Calculated properties

Sn₂S₃Se, 2D sheet by r²SCAN => ionization energy 6.53 eV
corundum-type In₂O₃ [R3̄c], ε_[0001] = +1.5%, uniaxial by PBEsol => volume per atom 12.8 Å³/atom; vs measured: unstrained In2O3 (R-3c): volume 12.61 Å³/atom (diffraction)
Mo₃TaS₈ [P6̄m2] by PBE+D3(BJ) => formation enthalpy -1.05 eV atom⁻¹
HfSiC₂ [R3m], under +2.25% shear between [112̄0] and [11̄00] by LDA => strain energy per atom 2.034 meV atom⁻¹, shear stress component 2.271 GPa
CuO [Fm-3m], at 12 GPa by PET-MAD-S 1.6 (machine-learned potential) (remark: without LO-TO splitting) => highest Γ-point phonon frequency 424 1/cm; vs measured: CuO (monoclinic tenorite, C2/c) at ambient pressure: highest zone-centre phonon 633.5 cm⁻¹ (powder, in situ Raman)
TiCl₄ [P2/c], fixed ZrCl₄ cell by GLLB-SC => computed minimum direct band gap 4.056 eV
AlRhCo [P3m1] by SevenNet-0 (machine-learned potential) => frequency of the lowest Γ-point optical mode (negative values denote imaginary frequencies) 102.9 1/cm
ilmenite-type TiMgO₃ by PBEsol => C33 267.1 GPa, C44 80.28 GPa
rock salt LaSb [Fm3̄m], biaxially strained by +1.5% in the (001) plane by PBEsol => volume per atom 35.2 Å³/atom; vs measured: unstrained LaSb (Fm-3m): volume 34.35 Å³/atom (diffraction)
cubic Hf₃N₄ [I4̄3d], biaxially strained by +1% in the (111) plane by PBE => me* 0.39 m₀
rock salt BaS [Fm3̄m] by SevenNet-l3i5 (machine-learned potential) => volume per atom 33.7 Å³/atom; vs measured: volume 32.58 Å³/atom (diffraction)
V₄Ba₃KO₁₂ [Pmmm] by PBE+U => net magnetic moment μ 0.15 μB per atom
bcc Mo by PBE => volume per atom 15.9 Å³/atom; vs measured: volume 15.57 Å³/atom (diffraction)
NbLi₂AsO₆ [R3] by PBE (remark: doubtful) => me* 1.10 m₀
MoSnS₄ [P6̄m2] by PET-OMAD-S (machine-learned potential) (remark: doubtful: it includes the strain energy of another functional's geometry) => formation enthalpy -0.47 eV atom⁻¹
GeSi₇ [Cmm2], under 4.5 GPa pressure by PET-OMAD-S (machine-learned potential) => volume per atom 20.4 Å³/atom
Ta2TiC3 [I4/mmm] by WC => computed band-gap energy 0.00 eV
spinel In₂CdO₄ [Fd3̄m], ε_[110] = +0.5%, uniaxial by WC => volume per atom 14.2 Å³/atom; vs measured: unstrained In2CdO4 (Fd-3m): volume 13.75 Å³/atom (diffraction)
Lu₂AsPO₈ [I4̄m2] by SevenNet-0+D3(BJ) (machine-learned potential) => frequency of the lowest Γ-point optical mode (negative values denote imaginary frequencies) 93.93 1/cm
TaW₃Si₅ [Cm] by MACE-MPA-0 (machine-learned potential) => volume per atom 14.5 Å³/atom
Pb2TiSnO6 [P4mm], -1% uniaxial strain along [110] by PBEsol0 => computed band-gap energy 2.96 eV
In6GaAlN8 [Pm], at 9 GPa by PBE => cell length a 5.897 Å, lattice constant b 3.405 Å, unit cell dimension c 11.14 Å, density 6.663 g/cm3, average nearest-neighbour interatomic distance 2.040 Å, minimum distance from Ga to its nearest neighbors 1.912 Å
NiCo₂PtB₄ [Pm] by LDA => N(E) within ~0.2 eV of EF 0.519 states/eV per atom
NiCoRu₂ [P4/mmm] by LDA (remark: doubtful; without LO-TO splitting) => highest Γ-point phonon frequency 239 1/cm
ZrFe₂BaO₆ [P4/mmm] by PBEsol => cell length a 3.769 Å, unit cell dimension c 7.500 Å, density 6.798 g/cm3, average nearest-neighbour interatomic distance 2.018 Å
AlGaSb₂ [R3m], biaxially strained by +1% in the (0001) plane by PET-MAD-S 1.6 (machine-learned potential) => frequency of the lowest Γ-point optical mode (negative values denote imaginary frequencies) 45.67 1/cm
Sn₂Au₃Ni₃ [Amm2] by PET-OMat-S (machine-learned potential) (remark: doubtful: it relaxed to a cell whose proportions differ from the given one's by over 8%) => formation enthalpy 0.00 eV atom⁻¹
Ta2Mo2Ge3Si5 [Amm2] by r²SCAN => N(E) within ~0.4 eV of EF 0.262 states/eV per atom
SnGe₃Te₄ [R3̄m] by PBE => formation enthalpy -0.14 eV atom⁻¹
Bi7Br3 [C2/m], at 2 GPa by PBEsol => cell length a 17.55 Å, lattice constant b 4.988 Å, unit cell dimension c 7.319 Å, density 9.057 g/cm3, average nearest-neighbour interatomic distance 2.983 Å, minimum distance from Br to its nearest neighbors 2.866 Å
LaIr2 [Fd-3m], -1.2% uniaxial strain along [110] by PBE => computed band-gap energy 0.00 eV; vs measured: unstrained LaIr2 (Fd-3m): band gap 0 eV (a metal, no gap)
akimotoite (MgSiO3) [R-3], -3% biaxial strain in the (0001) plane, other dimensions held by GW (G0W0 from PBEsol) => computed band-gap energy 9.23 eV; vs measured: unstrained MgSiO3 (enstatite, Pbca): band gap 8.8 eV (300 K, normal-incidence specular reflectance)